{"compound": "In₂Al₅As₄Sb₃", "space_group": "No. 160", "method": "MACE-MPA-0 (machine-learned potential)", "Voigt–Reuss–Hill shear modulus [GPa]": 22.83, "VRH-averaged elastic modulus E [GPa]": 60.10, "elastic constant C11 [GPa]": 88.51, "elastic constant C12 [GPa]": 35.65, "elastic constant C13 [GPa]": 34.92, "elastic constant C33 [GPa]": 103.5}
{"compound": "CSi₉", "space_group": "No. 82", "method": "DFT-PBEsol", "remark": "doubtful", "ε(0)": 14.9}
{"compound": "CaCu₂SiSe₄", "space_group": "No. 121", "method": "r2SCAN+D3(BJ)-ATM", "theoretical band-gap energy [eV]": 1.61}
{"compound": "Hg₂Mg₂Se₃Te", "space_group": "No. 115", "system": "under biaxial strain of +1.6% in the (100) plane", "method": "PET-MAD-S 1.6 (machine-learned potential)", "E(ε) − E(0) [meV atom⁻¹]": 3.347, "average in-plane normal stress (+ tensile, − compressive) [GPa]": 1.137}
{"compound": "MgRuIrAl", "space_group": "No. 216", "method": "r2SCAN+SOC", "DOS within ~0.2 eV of E_F [states/eV per atom]": 0.770, "average Fermi velocity [10⁵ m/s]": 5.369}
{"compound": "Ca₂ZnO₃", "space_group": "No. 62", "method": "MACE-MPA-0+D3(BJ) (machine-learned potential)", "cell volume per atom [Å3/atom]": 12.7}
{"compound": "chalcopyrite BeSiAs₂", "method": "PET-OMat-S (machine-learned potential)", "formation energy from the elements [eV per atom]": -0.22}
{"compound": "Mg3AgAl3Ge2", "space_group": "P-62m", "method": "PET-MAD-S 1.6 (machine-learned potential)", "cell volume per atom [Å3/atom]": 18.1}
{"compound": "CaYPt₂", "space_group": "No. 123", "method": "BLYP", "DOS within ~0.2 eV of E_F [states/eV per atom]": 0.432, "average Fermi velocity [10⁵ m/s]": 6.800}
{"compound": "MnZrF₆", "space_group": "No. 148", "method": "TASK", "remark": "doubtful", "harmonic average of the effective mass of holes over crystal directions [mₑ]": 1.852}
{"compound": "Ba5Te3SSe", "space_group": "Cm", "method": "DFT-r2SCAN", "remark": "doubtful", "conduction-band effective mass [mₑ]": 0.41}
{"compound": "Li₃NbO₄", "space_group": "No. 139", "system": "under biaxial strain of +1.5% in the (110) plane", "experiment": "unstrained Li3NbO4 (C2/m): volume = 9.39 Å³/atom (20 K, diffraction)", "method": "DFT-r2SCAN", "cell volume per atom [Å3/atom]": 9.1}
{"compound": "stannite Cu₂HgGeS₄", "system": "(110) plane strained biaxially by +1%, remaining dimensions unchanged", "method": "DFT-r2SCAN", "remark": "without LO-TO splitting", "maximum zone-center phonon frequency (no LO-TO splitting) [1/cm]": 362}
{"compound": "Sr₂GaO₄", "space_group": "No. 139", "system": "lattice parameters set to Sr₂AlO₄ values", "method": "DFT-r2SCAN", "nearest-neighbor distance averaged over all atoms [Å]": 2.085, "mean Ga-site bond distance (CN = 6) [Å]": 1.938}
{"compound": "TaRu₅Si₄", "space_group": "No. 123", "system": "external pressure of 8 GPa", "method": "DFT-r2SCAN", "unit cell dimension a [Å]": 2.886, "c-axis lattice parameter [Å]": 15.17, "density [g/cm³]": 10.49, "nearest-neighbor distance averaged over all atoms [Å]": 2.494, "distance from silicon to the closest atom in its first coordination shell [Å]": 2.437, "distance from Si to its farthest first-shell neighbor [Å]": 2.547}
{"compound": "Co6CuRuAl4", "space_group": "I4mm", "method": "DFT-PBEsol", "formation energy from the elements [eV per atom]": -0.24}
{"compound": "monoclinic AlNbO₄", "space_group": "No. 12", "system": "under biaxial strain of +2% in the (001) plane", "experiment": "unstrained AlNbO4 (C2/m): static permittivity = 12 (ceramic, microwave frequency)", "method": "DFT-r2SCAN", "ε(0)": 14.7}
{"compound": "CaAlPO", "space_group": "P63mc", "method": "SOGGA11", "formation energy from the elements [eV per atom]": -1.84}
{"compound": "K₂HfI₆", "space_group": "No. 148", "method": "rVV10", "remark": "doubtful", "conduction-band effective mass [mₑ]": 1.23}
{"compound": "RbNbO₃", "space_group": "No. 160", "method": "evGW0@r2SCAN", "theoretical band-gap energy [eV]": 4.40}
{"compound": "AcAgOSe", "space_group": "No. 129", "system": "under biaxial strain of +1.5% in the (110) plane", "method": "DFT-r2SCAN", "cell volume per atom [Å3/atom]": 21.8}
{"compound": "Ga₃AlAsSb₃", "space_group": "No. 156", "system": "-3% [112̄0] uniaxial strain, lateral dimensions fixed", "method": "DFT-r2SCAN", "remark": "without LO-TO splitting", "maximum zone-center phonon frequency (no LO-TO splitting) [1/cm]": 341}
{"compound": "Zn₂Si", "space_group": "No. 225", "method": "DFT (LDA)", "cell volume per atom [Å3/atom]": 15.8}
{"compound": "CsRbCaFI₃", "space_group": "No. 44", "method": "DFT-HSE06", "theoretical E_g (direct) [eV]": 4.528}
{"compound": "WZn₂Ag", "space_group": "No. 123", "method": "vdW-DF3-opt1", "DOS within ~0.2 eV of E_F [states/eV per atom]": 0.302}
{"compound": "Sr2MgZn", "space_group": "P4mm", "method": "DFT-PBEsol", "DOS within ~0.2 eV of E_F [states/eV per atom]": 0.814, "average Fermi velocity [10⁵ m/s]": 3.794, "Voigt–Reuss–Hill shear modulus [GPa]": 10.78, "VRH-averaged elastic modulus E [GPa]": 27.76, "elastic constant C11 [GPa]": 34.94, "elastic constant C12 [GPa]": 12.23}
{"compound": "ZrPdGe", "space_group": "No. 189", "method": "HSE03", "cell volume per atom [Å3/atom]": 17.1}
{"compound": "Mg2GeO4", "space_group": "Fd-3m", "system": "at 6 GPa", "experiment": "Mg2GeO4 (Fd-3m) at ambient pressure: volume = 10.01 Å³/atom (diffraction)", "method": "rigid-ion Morse (force field)", "cell volume per atom [Å3/atom]": 10.0}
{"compound": "Zr₂RuSi₂", "space_group": "No. 71", "system": "under uniaxial strain of -1% in the [001] direction", "method": "DFT-PBEsol", "remark": "without LO-TO splitting", "maximum zone-center phonon frequency (no LO-TO splitting) [1/cm]": 442}
{"compound": "Cd₄Zn₂Se₃STe₂", "space_group": "No. 5", "method": "MACE-MPA-0 (machine-learned potential)", "cell volume per atom [Å3/atom]": 29.3}
{"compound": "MgLu2HfO6", "space_group": "R-3", "method": "DFT-HSE06", "remark": "doubtful: two programs disagree under PBEsol", "theoretical band-gap energy [eV]": 6.00}
{"compound": "Y₃ScC₂", "space_group": "No. 166", "method": "DFT-PBEsol", "transverse acoustic velocity v_T in polycrystalline form [km/s]": 2.554, "Debye temperature from elastic constants [K]": 307.8}